{"formula": "In6GaAs7", "sg": "#160", "xc": "PET-MAD-S 1.6+D3(BJ) (machine-learned potential)", "volume per atom [Å³/atom]": 27.2}
{"formula": "Fe6GaSn", "sg": "#187", "case": "magnetic moments reversed on every other (0001) plane", "xc": "PBEsol", "volume per atom [Å³/atom]": 12.2}
{"formula": "inverse perovskite Ti3InC", "xc": "PBEsol", "volume per atom [Å³/atom]": 14.8}
{"formula": "fcc ruthenium metal", "observed": "Ru (P63/mmc): volume = 13.57 Å³/atom (diffraction)", "xc": "LDA", "volume per atom [Å³/atom]": 13.2}
{"formula": "SmFe2Ni3P3", "sg": "#63", "xc": "PBE", "volume per atom [Å³/atom]": 13.3}
{"formula": "KO3Cl phase II", "observed": "KO3Cl (P21/m): volume = 17.05 Å³/atom (diffraction)", "xc": "LDA", "volume per atom [Å³/atom]": 14.7}
{"formula": "Nb3P", "sg": "#121", "case": "pressurized to 10 GPa", "xc": "PBEsol", "volume per atom [Å³/atom]": 15.4}
{"formula": "K2LiFeP2", "sg": "#72", "xc": "PBE", "volume per atom [Å³/atom]": 22.2}